| Crystal | Space group | Theory | Result | observed |
|---|---|---|---|---|
| TcVCl₆ | P31m | r²SCAN+rVV10 | energy of formation -1.38 eV per atom | - |
| MnAsTe | P21/c | r2SCAN meta-GGA | largest atomic moment 3.98 μB; magnetisation 0.65 T; size of the spin polarisation at Fermi level 100 %; lead of parallel spins over the best other order 20 meV per magnetic atom | - |
| AgTlSe | P2₁3 | r²SCAN+rVV10 | volume 26.6 Å³ per atom | AgTlSe (Pnma): volume 25.11 Å³/atom (diffraction) |
| zinc hexathiohypodiphosphate (Zn₂P₂S₆) | R3̄ | HSE06 hybrid DFT | calculated least direct gap 3.61 eV | - |
| CsSb₃F₁₀ | C2/m | r²SCAN+rVV10 | energy of formation -2.56 eV per atom | - |
| LiMnVO5 | P-1 | r²SCAN+U | net moment 0.00 μB per atom | - |
| Zn₃Cs₂S₄ | Ccce | HSE06 hybrid DFT | calculated band gap 3.88 eV | - |
| rubidium copper trichloride (RbCuCl₃) | Pbcn | r2SCAN meta-GGA | density 3.27 g/cm³; energy above competing phases -7 meV/atom; cohesive energy 3.08 eV/atom | - |